First-principles data

| Formula | Space group | System | Functional | Calculated band-gap energy [eV] | measured |
|---|---|---|---|---|---|
| PtPdSi2 | Pmc2_1, #26 | - | DFT-PBE | 0.00 | - |
| TiPdSi2 | P21/m | (010) surface, 7.1 Å film | DFT (LDA) | 0.00 | - |
| WMo2Si6 | C222, #21 | (001)-oriented surface, 13.2 Å film | DFT (LDA) | 0.00 | - |
| CdH2 | Fm-3m, #225 | (111)-oriented surface, 11.7 Å film | DFT-HSE06 | 0.00 | - |
| Cs2RbSn3Br9 | P-3m1 | - | rSCAN | 0.80 | - |
| WMoN | I-4m2 | - | DFT-PBE | 0.00 | - |
| hexagonal diamond (C) | - | (10-11)-oriented surface, 12.5 Å film, hydrogen-capped | HSE06@PBE | 2.90 | bulk C (phase not stated): band gap = 5.5 eV (293 K, insulating carbon) |
| ZrPtSe4 | P2/m, #10 | - | PBE+D3(BJ) | 0.00 | - |
| Td-WTe2 | - | nanosheet, 1 layer | optB88-vdW | 0.00 | WTe2 (1T' monolayer, Pmn21): band gap = 0.06 eV (monolayer, film, doped, ARPES) |
| HfO2 | P42/nmc | (100) surface, 7.2 Å film | HSE06@PBE | 5.58 | bulk HfO2 (monoclinic, P21/c): band gap = 5.7 eV |
| Al2PAs | R3m, #160 | (11-20)-oriented surface, 5.9 Å film | DFT-HSE06 | 0.94 | - |
| CdHgSSe | R3m, #160 | - | DFT-HSE06 | 0.73 | - |